| Crystal | Space group | System | Theory | Remark | Electron band mass [m_e] | experimental value |
|---|---|---|---|---|---|---|
| BN | Fmm2, No. 42 | -2% uniaxial strain along [010] | r2SCAN+rVV10 | - | 0.45 | - |
| ordered AlTe0.5Se0.25S0.25 | P31m, No. 157 | - | r2SCAN+D3(BJ) | - | 0.55 | - |
| GaAl2P2As | P3m1, No. 156 | - | DFT (LDA) | - | 0.33 | - |
| Tl2As2SnS6 | P-3 | - | DFT (PBE) | - | 0.50 | - |
| SrZnF4 | Cmc21, No. 36 | on the lattice of BaZnF4 | AM05 | - | 0.52 | - |
| AlSiGeTaO8 | I-4m2, No. 119 | +1% biaxial strain in the (001) plane, other dimensions held | DFT (LDA) | - | 0.95 | - |
| YLuO3 | R32 | +1% biaxial strain in the (11-20) plane | DFT (PBE) | - | 0.42 | - |
| zinc-blende CdTe | - | -1.2% uniaxial strain along [110] | DFT (PBE) | - | 0.06 | unstrained CdTe (F-43m): electron mass = 0.11 m_e (density-of-states) |
| Hf3SnS8 | P-3m1 | +3% biaxial strain in the (0001) plane | PBE+D3(BJ) | - | 0.61 | - |
| ordered Ga0.25Al0.75P0.75As0.25 | Cm, No. 8 | +1% biaxial strain in the (001) plane | PBEsol+D3(BJ) | - | 0.36 | - |
| HfSiO4 | Cmmm, No. 65 | - | DFT (PBE) | - | 0.51 | - |
| CdCl2-type NiCl2 | R-3m | -2% biaxial strain in the (0001) plane | vdW-DF-C09 | doubtful | 1.42 | - |
| ordered Mg0.5Hg0.5S | P-4m2, No. 115 | - | DFT (PBE) | - | 0.16 | - |
| CaPb2Zr3O9 | P4mm | on the lattice of CaPb2Ti3O9 | optB88-vdW | - | 0.45 | - |
| ordered GaP0.5As0.5 | Pmn21, No. 31 | +2% biaxial strain in the (001) plane, other dimensions held | LDA+SOC | - | 0.04 | - |
| ordered Mg0.5Zn0.5Ga2O4 | F-43m, No. 216 | - | DFT (r2SCAN) | - | 0.28 | - |
| Sr2TiSnO6 | I4/m, No. 87 | on the lattice of Sr2HfSnO6 | DFT (LDA) | - | 0.51 | - |
| ordered AlP0.5As0.5 | Pmn21, No. 31 | - | DFT (LDA) | doubtful | 0.31 | - |
| α-Ga2O3 | - | +1% biaxial strain in the (0001) plane | PBE+D3(BJ) | - | 0.20 | Ga2O3 (alpha (corundum, rhombohedral), R-3c): electron mass = 0.297 m_e (film, in the basal plane, infrared ellipsometry) |
| ordered Cs0.5Na0.5PbBr3 | P4/mmm, No. 123 | - | WC | - | 0.21 | - |
| B6N5P | Cm, No. 8 | - | DFT (r2SCAN) | - | 0.44 | - |
| SiO2 | Ima2, No. 46 | -1.6% biaxial strain in the (001) plane | GLLB-SC | - | 0.66 | SiO2 (amorphous): electron mass = 0.5 m_e (film, tunnelling effective mass, thermally grown thin oxide, Fowler-Nordheim tunnelling) |
| YAlTaNbO8 | P2 | +2% uniaxial strain along [010], other dimensions held | DFT (PBEsol) | - | 4.63 | - |
| ordered Cs0.5K0.5GeBr3 | Pm, No. 6 | - | DFT (PBEsol) | - | 0.53 | - |
| GeSi2 | Imma, No. 74 | at 3 GPa | GFN1-xTB (tight binding) | doubtful: the gap is so narrow that the bands may be inverted | 0.37 | - |
| ScTlS2 | P63/mmc, No. 194 | - | GLLB-SC | - | 1.11 | - |
| NaLaTi2O6 | Fm-3m, No. 225 | - | DFT (PBE) | doubtful | 0.58 | - |
| KCaZrTaO6 | F-43m | - | DFT (r2SCAN) | - | 0.49 | - |
| Al3P2As | Imm2, No. 44 | - | DFT (r2SCAN) | doubtful | 0.32 | - |
| Sr3ZrSn2O9 | Cmmm, No. 65 | - | r2SCAN+rVV10 | - | 0.33 | - |
| defect chalcopyrite HgGa2S4 | - | +1% uniaxial strain along [001] | DFT (PBEsol) | - | 0.18 | - |
| ordered PbHf0.5Zr0.5O3 | P4/mmm, No. 123 | - | AM05 | doubtful | 0.27 | - |